{"formula": "Mg4Al6O12Se", "sg": "I-43m", "xc": "r2SCAN", "mean atomic volume [Å3/atom]": 14}
{"formula": "FY6", "sg": "R-3", "case": "spin-restricted", "xc": "r2SCAN", "E_form [eV per atom]": -0.7}
{"formula": "Ga3Mn2", "sg": "P4/m", "xc": "r2SCAN", "elongation of the equilibrium crystal shape": 1.03, "flatness of the equilibrium crystal habit": 1, "Wulff-shape surface energy Σγ_hkl A_hkl/ΣA_hkl [J m-2]": 0.913, "formation energy of a 5 nm nanoparticle [eV per atom]": -0.064, "sphericity (Wulff construction)": 0.88}
{"formula": "As2Ba2Zn", "sg": "Ibam", "xc": "HSE06", "theoretical minimum direct band gap [eV]": 1.36, "theoretical fundamental gap including spin–orbit effects [eV]": 1.14}
{"formula": "OsSi2", "sg": "Cmce", "case": "(110) surface", "xc": "r2SCAN+rVV10", "vacuum work function [eV]": 5.0}
{"formula": "B4V3", "sg": "Immm", "case": "(110) face", "xc": "r2SCAN", "surface energy per unit area [J m-2]": 3.2}
{"formula": "HfNb6Mo2", "sg": "C2/m", "case": "temperature: 1600", "xc": "PET-MAD, by classical dynamics", "average coefficient of linear thermal expansion between 300 K and 1600 K from MD simulations using a universal machine-learning potential [ppm/K]": 6.3}
{"formula": "Fe5Ga3Ge2", "sg": "P4/mmm", "xc": "r2SCAN", "magnetization M [μB per atom]": 0.0}
{"formula": "Ga2GeKPd", "sg": "C2221", "xc": "r2SCAN+rVV10", "E_form [eV per atom]": -0.3}
{"formula": "Cu5Ge2Se7", "sg": "C2", "xc": "r2SCAN", "E_form [eV per atom]": -0.3}
{"formula": "Ca2O3Y", "sg": "Immm", "xc": "r2SCAN", "rigidity modulus [GPa]": 88, "E-modulus [GPa]": 217}
{"formula": "Ce2O2Tl", "sg": "I4/mmm", "xc": "r2SCAN+rVV10", "mean atomic volume [Å3/atom]": 21}
{"formula": "IrO4Rb4", "sg": "C2/m", "case": "(20-1) face", "xc": "RPBE", "remark": "relaxed again to a c axis 7% longer than its try's", "E_ads of OH (RPBE) [eV]": -0.49, "E_ads of OOH (RPBE) [eV]": 2.48, "ΔE_OH* − ΔE_OOH* calculated with RPBE [eV]": -2.973}
{"formula": "NiTaTe2", "sg": "Pmna", "case": "(010) face, spin-restricted", "xc": "r2SCAN+rVV10", "vacuum work function [eV]": 4.4}
{"formula": "C2SiV4", "sg": "P63/mmc", "xc": "r2SCAN", "mean atomic volume [Å3/atom]": 11}
{"formula": "half-Heusler GePtTi", "sg": "F-43m", "xc": "r2SCAN", "E_form [eV per atom]": -1.0}
{"formula": "Sr2Au3Ge5", "sg": "Ibam", "xc": "r2SCAN", "mass density [g/cc]": 8.67, "decomposition energy (negative if stable) [meV atom⁻¹]": 29, "E_coh [eV per atom]": 3.78, "N(EF) [per eV per atom]": 0.30}
{"formula": "CuO3Ta", "sg": "C2/m", "xc": "an optimally tuned hybrid (PBE-based, with a spin-orbit correction)", "theoretical lowest direct band gap minus fundamental band gap from the optimally tuned hybrid [eV]": 0.07}
{"formula": "phosphorus(III) oxide", "sg": "P21/m", "experiment": "volume 16.60 Å³/atom (diffraction)", "xc": "r2SCAN+rVV10", "mean atomic volume [Å3/atom]": 15}
{"formula": "Na2NiO2", "sg": "Cmc21", "xc": "r2SCAN+U", "B0 [GPa]": 83}
{"formula": "Ga5La3O14Sn", "sg": "P321", "xc": "r2SCAN+rVV10", "magnetization M [μB per atom]": 0.0}
{"formula": "CSnTa3", "sg": "Cmcm", "case": "(010) face", "xc": "r2SCAN", "adsorption energy of intact NH3 (r²SCAN) [eV]": -1.09}
{"formula": "CaGeNRu2", "sg": "Cmcm", "xc": "r2SCAN", "mass density [g/cc]": 7.08, "decomposition energy (negative if stable) [meV atom⁻¹]": 0, "E_coh [eV per atom]": 5.21, "N(EF) [per eV per atom]": 0.51}
{"formula": "MoO4Ta", "sg": "Cmmm", "xc": "r2SCAN+U", "theoretical bandgap [eV]": 1.3}